Computed values

DFT-PBEsol gives Li$_2$MgSnS$_4$ (space group I$\bar{4}$) a calculated E$_g$^dir of 2.444 eV.
TPSSh predicts that YTaN$_2$O (space group P4mm) (at 2.5 GPa) has a calculated E$_g$^dir of 1.951 eV. As measured, YTaN2O (alloy, Pnma) at ambient pressure has a band gap of 2.1 eV (diffuse reflectance).
TASK predicts that Pb$_3$Te$_2$Br$_2$ (space group C2/m) has a calculated E$_g$^dir of 2.151 eV.
HSE12 predicts that 1T-hafnium(IV) sulfide (-2% axial strain in the [0001] direction) has a calculated E$_g$^dir of 3.131 eV and a directional harmonic mean hole mass ⟨1/m$_h$*⟩⁻¹ of 0.760 m_0.
HSE06+D3 predicts that In$_7$GaSe$_4$S$_4$ (space group P3m1) (+1.5% axial strain in the [0001] direction) has a calculated E$_g$^dir of 1.549 eV.
DFT-r2SCAN predicts that RbNiO$_6$I (space group P312) (at 1.5 GPa) has a calculated E$_g$^dir of 1.702 eV.
sX-LDA gives CaY2O4 (space group Fd-3m) a calculated E$_g$^dir of 5.572 eV.
AK13 predicts that tritin tetraoxide (space group P2$_1$/c) (+1.5% [001] uniaxial strain, lateral dimensions fixed) has a calculated E$_g$^dir of 2.815 eV.
PBE0 gives Cd$_3$Zn$_3$S$_2$Te$_4$ (space group Pm) a calculated E$_g$^dir of 1.815 eV.
DFT-PBEsol predicts that HgZn$_6$Te$_7$ (space group R3m) has a calculated E$_g$^dir of 0.483 eV.
DFT-HSE06 predicts that corundum-type Mg4Ta2O9 (space group P-3c1) (+1.5% biaxial strain in the (0001) plane) has a calculated E$_g$^dir of 5.798 eV, a strain energy E$_s$ of 5.333 meV atom⁻¹ and a half-trace of the in-plane stress tensor (compression negative) of 5.352 GPa.
MS-PBEl predicts that C$_4$H$_5$Cl$_3$O$_3$ (space group P$\bar{1}$) (at 6 GPa) has a calculated E$_g$^dir of 4.955 eV.
SCAN0 predicts that Ba$_2$AgSbO$_6$ (space group I4/m) (-2.4% axial strain in the [001] direction) has a calculated E$_g$^dir of 3.038 eV.
BLYP gives pyrite-type zinc dioxide (+3% axial strain in the [110] direction) a calculated E$_g$^dir of 2.437 eV.
HSE06+D3(BJ) gives C$_{28}$H$_{14}$O$_6$ (space group P2$_1$/c) (at 2 GPa) a calculated E$_g$^dir of 1.054 eV and a directional harmonic mean hole mass ⟨1/m$_h$*⟩⁻¹ of 2.063 m_0.
DFT-HSE06 gives Li$_4$CdN$_2$ (space group C2/m) (under biaxial strain of +2.4% in the (0001) plane) a calculated E$_g$^dir of 2.527 eV, a directional harmonic mean hole mass ⟨1/m$_h$*⟩⁻¹ of 1.108 m_0 and a median of the optical transition energies of 5.025 eV.
DFT (LDA) predicts that Li8WSe3O16 (space group P2) has a calculated E$_g$^dir of 2.409 eV.
DFT-HSE06 gives SrB$_2$S$_4$ (space group R$\bar{3}$) (under biaxial strain of +1% in the (0001) plane) a calculated E$_g$^dir of 4.028 eV, a directional harmonic mean hole mass ⟨1/m$_h$*⟩⁻¹ of 1.917 m_0, a strain energy E$_s$ of 1.303 meV atom⁻¹ and a half-trace of the in-plane stress tensor (compression negative) of 0.936 GPa.
r2SCAN+D3(BJ) predicts that C6F4I2 (space group P21/c) (+1% biaxial strain in the (001) plane) has a calculated E$_g$^dir of 3.211 eV.
DFT-HSE06 gives BaSrZrTiO$_6$ (space group P4mm) a calculated E$_g$^dir of 3.592 eV.
DFT-HSE06 predicts that SrCu$_6$F$_8$ (space group R$\bar{3}$) (under biaxial strain of +2.25% in the (0001) plane) has a calculated E$_g$^dir of 2.000 eV.
DD-r2SCANH predicts that C$_2$H$_{12}$N$_{12}$O$_4$ (space group C2/c) (at 4 GPa) has a calculated E$_g$^dir of 4.560 eV.
r2SCAN0 predicts that LuBiAl$_2$O$_6$ (space group P4/mmm) has a calculated E$_g$^dir of 5.697 eV.
DD-r2SCANH gives AgAlTe2 (space group I-42d) (at 4.5 GPa) a calculated E$_g$^dir of 2.627 eV. Experiment gives AgAlTe2 (I-42d) at ambient pressure a band gap of 2.3 eV.